Computed values

compound; symmetry; system; method; remark; result; experiment
filled skutterudite CeFe4P12; Im-3; -; RPBE; doubtful: it includes the strain energy of another functional's geometry; energy of formation -0.5 eV/atom; -
Nb2WCN2; No. 107; -; DFT (r2SCAN); -; density of states within about 0.2 eV of the Fermi level 0.391 states/eV per atom; -
Zr2MoN3; No. 139; -; MACE-MPA-0 (machine-learned potential); -; energy of formation -1.3 eV/atom; -
ordered Ge0.75Si0.25; No. 115; -; DFT (LDA); -; energy of formation 0.0 eV/atom; -
ZrNbB4; No. 191; -; DFT (r2SCAN); -; "density of states within about 0.2 eV of the Fermi level 0.228 states/eV per atom; shear modulus (Hill average) 230.8 GPa; Young's modulus (Hill average) 538.0 GPa; elastic constant C11 592.8 GPa; elastic constant C12 91.75 GPa; elastic constant C13 149.0 GPa"; -
Pt3NiAl4; No. 146; -2.4% (0001) biaxial strain; EAM (force field); -; "energy relative to the unstrained cell 7.551 meV/atom; mean in-plane stress, positive in tension -3.426 GPa"; -
AlB3N4; No. 160; -; DFT-PBE; -; "lattice constant a 2.711 Å; lattice constant c 26.73 Å; density 3.379 g/cm³; mean distance to the nearest neighbour 1.583 Å; shortest distance from B to its first shell of neighbours 1.529 Å; longest distance from B to its first shell of neighbours 1.654 Å"; -
TiMoPt2Ni2; C2/m; +2% biaxial strain in the (001) plane; DFT-PBE; -; volume 14 Å³/atom; -
Cd6MgSeTe6; No. 8; -; DFT (r2SCAN); -; "density 5.376 g/cm³; mean distance to the nearest neighbour 2.775 Å; lattice constant a 19.93 Å; lattice constant b 4.592 Å; lattice constant c 11.22 Å; β of the conventional cell 111.9 °"; -
BaSrRu2O6; No. 44; -; revTPSS; -; net moment 0.4 μB/atom; -
beta-gallium mononitride; -; +2.25% strain applied along the [001] axis; DFT-PBE; without LO-TO splitting; top optical phonon 511 cm-1; unstrained GaN (F-43m): highest zone-centre phonon 552 cm⁻¹
Lu2GaAlO6; Cm; -; SevenNet-0+D3(BJ) (machine-learned potential); -; bulk modulus 154 GPa; -
MnCoPtNi; No. 74; -2% (001) biaxial strain; WC; -; net moment 1.1 μB/atom; -
CdPtH6; No. 148; P = 3 GPa; HSE06@PBE; -; calculated band gap 2.0 eV; -
CuPt-ordered GaP0.5As0.5; -; -1.5% (11-20) biaxial strain; GFN1-xTB (tight binding); -; volume 23 Å³/atom; -
Ga2Al2P3As; Pm; +3.6% uniaxial strain along [100], other dimensions held; DFT-PBEsol; -; mean electron mass 0.32 m_e; -